Calculated properties

In experiments on ZrO2 (phase not stated), the electron affinity is 2.07 eV. Within rSCAN, a (0 0 1) slab of m-ZrO$_2$ (film 10.6 angstroms in thickness) is found to have an EA of 3.20 eV.
Within PW91, a (1 0 0) slab of orthorhombic cesium sulfide (Cs$_2$S$_3$) (Cmc2$_1$) (film 15.1 angstroms in thickness) is found to have an EA of 2.84 eV.
A free-standing 2D crystal of hexagonal GaTe (P6$_3$/mmc) (1L nanosheet) was studied in r2SCAN+D3(BJ), where its EA equals 3.74 eV.
A (1 0 0) slab of orthorhombic ordered Ga$_{0.2}$Al$_{0.8}$As (Imm2) (film 8.0 angstroms in thickness) was studied in HSE06@PBE, where its EA equals 3.91 eV.
Within LDA, a (1 0 0) slab of tetragonal calcium tantalum oxide (CaTa$_2$O$_6$) (P4$_2$/mnm) (film 9.8 angstroms in thickness) is found to have an EA of 4.97 eV.
A (10-11) slab of rosiaite-type SrSb$_2$O$_6$ (film 14.0 angstroms in thickness) was studied in HSE06@PBE, where its EA equals 4.24 eV.
In experiments on SnSe (orthorhombic (GeS-type, Pnma)), the electron affinity is 4.03 eV ((100) face, photoemission plus optical absorption). Within rev-vdW-DF2, a free-standing 2D crystal of orthorhombic SnSe (Pnma) (layer count 3) is found to have an EA of 3.80 eV.
Within r2SCAN, a (1 0 0) slab of orthorhombic SrBiO$_2$I (Cmcm) (film 8.8 angstroms in thickness) is found to have an EA of 4.38 eV.
Within PBEsol, the (110) surface of MgZnO2 (P4/mmm) (6.4 Å film) is found to have an EA of 3.36 eV.
The (11-20) surface of LiInS2 (R3m) (7.5 Å film) was studied in HSE06@PBE, where its EA equals 3.58 eV.
Within r2SCAN, a (1 1 0) slab of tetragonal calcium cadmium oxide (Ca$_3$CdO$_4$) (P4/mmm) (film 11.9 angstroms in thickness) is found to have an EA of 1.88 eV.
A (0 0 1) slab of orthorhombic ZnSb (film 12.3 angstroms in thickness) was studied in LDA, where its EA equals 4.59 eV.
A (0 0 1) slab of c-Si (H-terminated 12.2 Å slab) was studied in HSE06, where its EA equals 3.63 eV.
A (11-20) slab of rhombohedral sodium bismuth sulfide (NaBiS$_2$) (R-3m) (film 12.2 angstroms in thickness) was studied in PBE+D3(BJ), where its EA equals 2.87 eV.
Within r2SCAN+D3(BJ), the (010) surface of Ga2GeSiO7 (Cm) (4.1 Å film) is found to have an EA of 4.96 eV.
Within r2SCAN, a (0 1 0) slab of orthorhombic In$_2$AlAsSb$_2$ (Imm2) (film 13.2 angstroms in thickness) is found to have an EA of 3.98 eV.
Within PBEsol, a free-standing 2D crystal of monoclinic ordered Hf$_{0.5}$Zr$_{0.5}$S$_2$ (C2/m) (1L nanosheet) is found to have an EA of 5.40 eV.
Within PBEsol, a (1 1 0) slab of orthorhombic hafnium tin sulfide (HfSnS$_4$) (Imma) (film 10.3 angstroms in thickness) is found to have an EA of 5.09 eV.
When the (110) surface of GaP (F-43m) is measured, the electron affinity is 3.45 eV (single crystal, (110) face, cleaved surface, approximate preliminary value, photoemission). Within LDA, the (110) surface of zinc-blende GaP (F-43m) (3.8 Å film) is found to have an EA of 3.99 eV.
Within HSE06@PBE, a (1 1 0) slab of tetragonal SrC$_2$ (I4/mmm) (film 8.7 angstroms in thickness) is found to have an EA of 2.46 eV.
A (1 0 0) slab of orthorhombic indium aluminum phosphide (In$_2$AlP$_3$) (Imm2) (film 8.1 angstroms in thickness) was studied in PBE+D3(BJ), where its EA equals 3.83 eV.
In experiments on the (10-10) surface of GaN (P63mc), the electron affinity is 4.06 eV ((10-10) face, scanning tunnelling spectroscopy in vacuum). Within r2SCAN+rVV10, a (10-10) slab of wurtzite GaN (P6$_3$mc) (film 11.2 angstroms in thickness) is found to have an EA of 4.17 eV.
Within PBE, a (0 1 0) slab of orthorhombic silver thallium telluride (AgTlTe) (Pnma) (film 9.9 angstroms in thickness) (remark: doubtful: the cells may differ in a second way, such as a distortion that only some of them made, so their differences needn't come from the stated change) is found to have an EA of 3.49 eV.
Within PBE, a (11-20) slab of rhombohedral thallium bismuth telluride (TlBiTe$_2$) (R-3m) (film 9.0 angstroms in thickness) is found to have an EA of 3.78 eV.